DFT results

AsSSbTe<sub>2</sub> in R3m, No. 160 was studied in GW (G0W0 from PBE), where its calculated electronic band gap equals 0.43 eV. FePd<sub>3</sub> in Fm-3m, No. 225 was studied in PBE, where its E<sub>form</sub> equals -0.01 eV per atom. In the lab, FePd3 (Pm-3m) shows a formation enthalpy of -63.99 kJ/mol (high-temperature direct synthesis calorimetry). Within r2SCAN+rVV10, ordered Cd<sub>0.5</sub>Zn<sub>0.5</sub>S in P3m1, No. 156 (remark: without LO-TO splitting) is found to have a highest-frequency Γ mode without LO–TO splitting of 332 1/cm. ordered Ge<sub>0.125</sub>Si<sub>0.875</sub> in Cmm2, No. 35 (at a pressure of 3 GPa) was studied in PET-OMAD-S (machine-learned potential) (remark: without LO-TO splitting), where its highest-frequency Γ mode without LO–TO splitting equals 530 1/cm. Within AM05, austenite (Fe) (remark: not the ground state; doubtful) is found to have an arithmetic mean of the Voigt and Reuss shear moduli of 202.7 GPa, a Hill Young's modulus E<sub>H</sub> of 504.0 GPa, a C<sub>11</sub> of 486.5 GPa, a C<sub>12</sub> of 246.8 GPa and a C<sub>44</sub> of 288.3 GPa. As measured, it has a Young's modulus of 120 GPa (austenite (fcc), 1185 K, dynamic technique), a C11 of 154 GPa (fcc, 1428 K), a C12 of 122 GPa (γ (fcc), single crystal, 1428 K, adiabatic, approximate) and a C44 of 77 GPa (fcc, 1428 K). As measured, Fe (α bcc, Im-3m) has a shear modulus of 82 GPa. Within PBE, hcp Hf in P63/mmc is found to have a unit-cell edge length a of 3.202 Å, a unit-cell edge length c of 5.055 Å, a density of 13.21 g/cm³, a nearest-neighbor distance averaged over all atoms of 3.132 Å and a shortest interatomic distance involving Hf of 3.132 Å. In experiments on it, a = 3.195, c = 5.051 Å (α, hcp) and the density is 13.28 g/cm³ (hexagonal, 293 K). cubic O<sub>2</sub>Zr in Fm-3m, No. 225 (at a pressure of 6 GPa) was studied in r2SCAN+rVV10, where its mean atomic volume equals 10.7 Å³ per atom. When O2Zr (Fm-3m) at ambient pressure is measured, the volume is 11.34 Å³/atom (diffraction). S<sub>10</sub>Sn<sub>4</sub>Zr in P-3m1, No. 164 (+1.6% biaxial strain in (0001), no Poisson relaxation) was studied in HSE06@PBE, where its calculated E<sub>g</sub>^dir equals 2.328 eV. ordered AuGa<sub>0.5</sub>Al<sub>0.5</sub>S<sub>2</sub> in I-4, No. 82 was studied in MACE-MPA-0 (machine-learned potential), where its E<sub>form</sub> equals -0.48 eV per atom. Hf<sub>2</sub>N<sub>3</sub>Nb in Immm, No. 71 was studied in WC, where its D(E) averaged from about 0.2 eV below to about 0.2 eV above E<sub>F</sub> equals 0.315 states/eV per atom. Within PBE, F<sub>3</sub>O<sub>4</sub>PSn<sub>3</sub> in R3, No. 146 (+0.8% uniaxial deformation along [1-100]) (remark: doubtful) is found to have an electron band mass of 0.85 m0. Bi<sub>2</sub>GaTl in P4/mmm, No. 123 was studied in PBEsol, where its mean atomic volume equals 27.8 Å³ per atom.